DFT results

optB86b-vdW run on antifluorite magnesium germanide finished: K_0 = 52 GPa [measured: bulk modulus = 54.6 GPa (single crystal, from measured single-crystal elastic constants)]
RPA run on pyrite FeS2 (Pa-3), on the r2SCAN structure finished: K_0 = 158 GPa [measured: bulk modulus = 142.7 GPa (295 K, Voigt-Reuss-Hill average of measured elastic constants)]
HSEsol run on spessartine (Al2Mn3Si3O12) finished: K_0 = 185 GPa [measured: bulk modulus = 178.8 GPa (spessartite, garnet, single crystal, 298 K, adiabatic, 95 mol% spessartite)]
revPBE+D3 run on rhombohedral perovskite lanthanum aluminate finished: K_0 = 186 GPa [measured: bulk modulus = 190 GPa]